[MGGAC] Ni10PtFe (C2/m, #12), -2.4% uniaxial strain along [010]: electronic density of states near the Fermi level (within about 0.4 eV) = 0.712 states/eV per atom, spin polarization near the Fermi level = -61.68 %, largest local magnetic moment (spin contribution) = 3.261 μB
[MACE-MPA-0 (machine-learned potential)] Al4Co2Mn (R-3m, #166) (remark: not the ground state): enthalpy of formation = -0.46 eV per atom
[MS1] Heusler SnCo2Sc, +1.5% biaxial strain in the (001) plane: computed Eg = 0.00 eV
[r²SCAN+SOC] BiTi2Zr2Sb (I4mm, #107): enthalpy of formation = -0.53 eV per atom
[HISS+SOC] HfSnK2Se4 (P2/m, #10) (remark: doubtful): CBM effective mass = 0.54 m0
[rSCAN] Ba2AlTaO6 (barium aluminum tantalate) (Fm-3m, #225): CBM effective mass = 0.92 m0
[RPA@r²SCAN] CdCaO2 (P4/mmm, #123): energy of mixing ΔE_mix (reference states: CaO and CdO, both in space group Fm-3m) = -20.08 meV/atom
[MACE-MPA-0 (machine-learned potential)] TiCu2 (P6/mmm): bulk modulus B = 147 GPa
[DFT-PBEsol] BiCs2Rb (Fm-3m, #225): enthalpy of formation = -0.32 eV per atom
[DD-r²SCANH] MgCN2 (R-3m), +3% uniaxial strain along [0001], other dimensions held: computed minimum vertical band gap = 7.343 eV
[PET-OMat-S+D3(BJ) (machine-learned potential)] CdMgSrH6 (P312, #149): bulk modulus B = 38 GPa
[DFT-PBEsol] Al6As5N (P31m, #157): hole effective mass (harmonic mean over directions) = 0.299 m0, Hill shear modulus = 43.07 GPa, polycrystalline Young's modulus (Hill) = 110.4 GPa, maximum phonon frequency at Γ (simulation cell) = 590.3 cm-1, energy of mixing ΔE_mix (reference states: AlN and AlAs, both in space group P63mc) = 92.08 meV/atom, ν_VRH = 0.282
[PET-MAD-S 1.6+D3(BJ) (machine-learned potential)] CH5NO2 (Pc, #7), at 2 GPa (remark: without LO-TO splitting): maximum zone-center phonon frequency (no LO-TO splitting) = 3282 cm-1
[DFT-r2SCAN] LaAgAs (P63/mmc): unit-cell edge length a = 4.444 Å, lattice parameter c = 8.390 Å, volumetric mass density = 7.446 g/cm^3, mean distance to the closest neighbouring atom = 2.815 Å
[DFT-r2SCAN] TaCaP2 (R-3m, #166): electronic density of states near the Fermi level (within about 0.2 eV) = 0.497 states/eV per atom, ⟨vF⟩ = 4.574 10⁵ m/s, direction-averaged Drude plasma frequency = 4.370 eV, in-plane Drude plasma frequency = 4.995 eV, Drude plasma frequency for light polarized along c = 2.718 eV, mean ρ0 × λ over crystal directions = 14.11 10⁻¹⁶ Ω m²
[r²SCANh] Al3GaN3P (Amm2, #38), -0.5% uniaxial strain along [010]: computed Eg = 0.50 eV
[PBEsol+U] VAg3SSe3 (R3m, #160) (remark: doubtful): CBM effective mass = 2.71 m0
[rSCAN] Al (Im-3m): electronic density of states near the Fermi level (within about 0.2 eV) = 0.395 states/eV per atom, direction-averaged Drude plasma frequency = 13.68 eV, mean ρ0 × λ over crystal directions = 4.573 10⁻¹⁶ Ω m², energy relative to fcc = 127.3 meV/atom [experiment: Al (Fm-3m): product of resistivity and mean free path 7.6 10⁻¹⁶ Ω m² (single crystal, by Fuchs' model, residual resistivity against thickness); Al (fcc, Fm-3m): plasma energy 14.75 eV (optical)]
[DFT-HSE06] Ca3SeSi3 (Cmmm): maximum phonon frequency at Γ (simulation cell) = 650.8 cm-1
[SG4] TaSi2 (tantalum disilicide) (Cmcm, #63), on the lattice of HfSi2: computed Eg = 0.00 eV [experiment: unstrained TaSi2 (P6222): band gap 0 eV (a metal, no gap)]
[rev-vdW-DF2] ZrTiCN (R3m, #160): electronic density of states near the Fermi level (within about 0.2 eV) = 0.308 states/eV per atom, ⟨vF⟩ = 6.518 10⁵ m/s
[DFT (LDA)] AlScCs2Te4 (C2, #5): mean atomic volume = 38.5 A^3/atom
[DFT-r2SCAN] Ga4C3 (R-3m, #166): minimum optical phonon frequency ω_min at the Γ point (imaginary modes negative) = 99.84 cm-1
[LDA+U] GdNbO4 (gadolinium niobate) (I41/amd, #141): largest local magnetic moment (spin contribution) = 6.860 μB
[GW (G0W0 from r²SCAN)] SrCaMgSe3 (C2/c): computed Eg = 3.76 eV
[DFT-r2SCAN] Pb2O3 (lead sesquioxide) (P21/c, #14): unit-cell edge length a = 7.601 Å, unit cell dimension b = 5.673 Å, lattice parameter c = 7.877 Å, volumetric mass density = 9.824 g/cm^3, mean distance to the closest neighbouring atom = 2.182 Å, interaxial angle β in the conventional cell = 113.0 degrees [experiment: density 10.05 g/cm³ (monoclinic)]
[DFT-PBEsol] AuHf4C2S (P-6m2, #187): enthalpy of formation = -1.09 eV per atom
[DFT-PBEsol] Bi2PtCa (P-6m2, #187): volumetric mass density = 9.708 g/cm^3, mean distance to the closest neighbouring atom = 2.943 Å, mean interatomic distance between calcium and its 6 nearest neighbouring atoms = 3.297 Å, mean interatomic distance between platinum and its 6 nearest neighbouring atoms = 2.824 Å
[DFT-PBEsol] Mn5SSe3Te (R3m) (remark: not the ground state): minimum optical phonon frequency ω_min at the Γ point (imaginary modes negative) = 25.02 cm-1
[PET-OMAD-S+D3(BJ) (machine-learned potential)] YLaSe4 (C2/m, #12): mean atomic volume = 26.3 A^3/atom
[DFT-r2SCAN] LiNa3Cs2P2 (Pm, #6): enthalpy of formation = -0.45 eV per atom
[PET-OMAD-S (machine-learned potential)] TaAs2 (tantalum diarsenide) (P4/nmm, #129): minimum optical phonon frequency ω_min at the Γ point (imaginary modes negative) = 92.81 cm-1